Computed values

Q: What does RS-DDH give for 3R-WSe2 in R3m (-0.5% biaxial strain in the (0001) plane)?
A: The calculated smallest direct gap is 2.082 eV.
Experimentally, unstrained WSe2 (2H, P63/mmc) has a smallest direct gap of 1.78 eV (single crystal, 117 K, A exciton series limit, n = 2 to 5, thickness above 200 nm, exciton absorption series).

Q: What does HSE06 give for Be1 Se5 Zn4 in I4̄?
A: The calculated smallest direct gap is 2.875 eV.

Task: estimate the r2SCAN result for Al1 Hf1 In1 Ti1 in P4mm.
Answer: resistivity ρ at 300 K 21.0 μΩ cm

Q: What does HSE06 give for Fe2 Ge1 La1 in R3̄m?
A: The density of states within about 0.4 eV of the Fermi energy is 0.544 states/eV per atom, the DOS spin polarization near E_F is -46.26 % and the maximum local spin moment is 2.873 μB.

Q: What does vdW-DF-C09 give for Ni1 Sb2 Zn1 in P3̄m1?
A: The density of states within about 0.2 eV of the Fermi energy is 0.402 states/eV per atom and the average electron speed at the Fermi level is 6.129 10⁵ m/s.

Q: What does SCAN+rVV10 give for C2 Mg1 Si1 Zr4 in P6̄m2 (remark: doubtful: it includes the strain energy of another functional's geometry)?
A: The E_form is -0.71 eV atom⁻¹.

Q: What does OFR2 give for dicopper antimonide in Fm3̄m?
A: The calculated electronic band gap is 0.00 eV.
In the lab, Cu2Sb (P4/nmm) shows a band gap of 0 eV (a metal, no gap).

Q: What does PBEsol give for Cu2 Ni1 S3 Si1 Te1 in Cm (remark: without LO-TO splitting)?
A: The top zone-centre optical mode is 454 cm^-1.